Simulation summary

Calculations on Fe2MgNiSc4 (I4/mmm) with DFT-r2SCAN yield an E_f of 0.0 eV per atom.

With r2SCAN+rVV10, we obtain for Cu3WSe5 (Cm) an E_f of -0.3 eV per atom.

Calculations on CaO5Ti2 (Pnma) (nonmagnetic calculation) with DFT-r2SCAN yield an E_f of -3.4 eV per atom.

With DFT-r2SCAN, we obtain for CuHgPu (P4/mmm) a magnetic moment of 0.0 μ_B/atom.

With DFT-r2SCAN, we obtain for Gd6O12W (R-3) a magnetic moment of 0.0 μ_B/atom.

Calculations on the (20-1) facet of CN3Ti6 (P2_1/m) with DFT-r2SCAN yield an E_surf of 1.8 J m⁻².

Calculations on MnCo3Ni4Ge4 (Pnnm) with DFT-r2SCAN yield a magnetic moment of 0.1 μ_B/atom.

Calculations on MgTi3O6 (R-3) with DFT-r2SCAN yield an E_f of -3.2 eV per atom.

With DFT-r2SCAN, we obtain for alpha-PbO2-type CaCl2 an energy difference (rutile type minus reference structure) of 2 meV per atom.

With DFT-r2SCAN, we obtain for Li3IrO3 (P42/mnm) a K_0 of 74 GPa.

With r2SCAN+DMFT at 600 K with U = 5.3 eV and a fixed double counting, we obtain for Mn4Nb7Pd2 (C2/m) (u: 5.3, double counting: fixed, bands: r2scan, kelvin: 600) a magnetic-ion contribution to the states at the poorer edge of the DMFT gap (0 if there is no gap or a wide band sets it) of 0.00 %.

With DFT-r2SCAN, we obtain for Au6Cs8Pt (Fm-3m) a mean atomic volume of 52 A^3/atom.

With DFT-r2SCAN, we obtain for AlO4W (Cmmm) (nonmagnetic calculation) a mean atomic volume of 10 A^3/atom. Experimentally, AlO4W (C2/m) has a volume of 9.78 Å³/atom (diffraction).

With r2SCAN+DMFT at 600 K with a fixed double counting, we obtain for Fe3Ga2Ti (P-3m1) (double counting: fixed, bands: r2scan, kelvin: 600) a magnetic-ion contribution to the states at the poorer edge of the DMFT gap (0 if there is no gap or a wide band sets it) of 0.00 %.

Calculations on GeTi (Pnma) with DFT-r2SCAN yield a K_0 of 136 GPa.

Calculations on Au2SbSe3 (P-1) (nonmagnetic calculation) with r2SCAN+rVV10 yield an E_f of -0.1 eV per atom.

With DD-r2SCANH with spin-orbit coupling, we obtain for HgZnF4 (Cmc21) a DD-r²SCANH direct–fundamental gap difference E_g,dir − E_g of 0.00 eV.

With r2SCAN+DMFT at 600 K with no U on the anions and a fixed double counting, paramagnetic, we obtain for CoCuNa2Se2 (Pmma) (double counting: fixed, bands: r2scan, kelvin: 600) a largest long-lived local moment along one axis in paramagnetic DMFT of 1.81 μ_B and a highest DMFT-calculated instantaneous local moment along the quantization axis of 1.91 μ_B.

With DFT-r2SCAN, we obtain for CuO6Sr2Ta (Fm-3m) a mean atomic volume of 12 A^3/atom.

With r2SCAN+U, we obtain for As2BaFe4O12 (R3m) a maximum magnetic moment on an individual atom of 3.89 μ_B, a magnetisation μ_0M of 0.00 T and an energy by which FM order is favored over the best competing order of -165 meV per magnetic atom.

Calculations on the (110) facet of full-Heusler Fe2GeTi (Fm-3m) (nonmagnetic calculation) with DFT-r2SCAN yield an E_surf of 2.7 J m⁻².

Calculations on InN3Sc2 (P-3m1) with DFT-r2SCAN yield a mean atomic volume of 12 A^3/atom.

With DFT-r2SCAN, we obtain for InNb6Se5Te3 (P-6) a magnetic moment of 0.0 μ_B/atom.

Calculations on Ga2V2S5 (R-3m) with DFT-r2SCAN yield a maximum magnetic moment on an individual atom of 2.30 μ_B, a magnetisation μ_0M of 0.00 T and an energy by which FM order is favored over the best competing order of -118 meV per magnetic atom.

Calculations on WC-type AsTa with DFT-r2SCAN yield a magnetic moment of 0.0 μ_B/atom.

Calculations on CoAl2Se4 (P-42m) with r2SCAN+rVV10 yield a mean atomic volume of 25 A^3/atom.

Calculations on Co13Fe2 (P-1) with derived from the RPA on the volume (on r2SCAN's orbitals) yield a ρ_RPA of 8.72 g/cm3.

Calculations on YCo3Ti2N4 (C2/m) with DFT-r2SCAN (remark: the magnetic order is undecided) yield a maximum magnetic moment on an individual atom of 2.13 μ_B, a magnetisation μ_0M of 0.52 T, an absolute value of the spin polarization at E_F of 37 % and an energy by which FM order is favored over the best competing order of 0.0 meV per magnetic atom.

With DFT-r2SCAN, we obtain for Cd3CoCr8S16 (P6_3mc) a magnetic moment of 0.8 μ_B/atom.

With DFT-r2SCAN, we obtain for LiIrZnH6 (F-43m) a mean atomic volume of 8 A^3/atom.

Calculations on N3SbZr (R3c) with DFT-r2SCAN yield a K_0 of 193 GPa.

Calculations on Al2RuSi (Pmma) with DFT-r2SCAN yield a magnetic moment of 0.0 μ_B/atom.